First-principles data

BaAlGaB₂O₇ (space group R3, #146) | SevenNet-0+D3(BJ) (machine-learned potential) | atomic volume: 15 A^3/atom
MgZnO2 (space group P-3m1), at 20 GPa | rigid-ion Morse (force field) | atomic volume: 9 A^3/atom
ZrWS4 (space group P-6m2) | r²SCAN+D3(BJ) | atomic volume: 20 A^3/atom
LuAuO2 (space group P63/mmc) | r²SCAN+D3(BJ) | atomic volume: 15 A^3/atom
LaNbO₄ (space group I4₁/amd, #141) | r²SCAN | atomic volume: 17 A^3/atom [measured: LaNbO4 (C2/c): volume 13.95 Å³/atom (diffraction)]
CaAuSb (space group P6₃mc, #186) | GAM (remark: doubtful: this method may have relaxed the cell to another structure than the given one) | atomic volume: 27 A^3/atom [measured: CaAuSb (P63/mmc): volume 23.85 Å³/atom (diffraction)]
ordered GaP₀.₆Sb₀.₄ (space group R3m, #160) | LDA | atomic volume: 23 A^3/atom
NbPSe (space group Immm, #71) | r²SCAN | atomic volume: 18 A^3/atom [measured: volume 17.15 Å³/atom (diffraction)]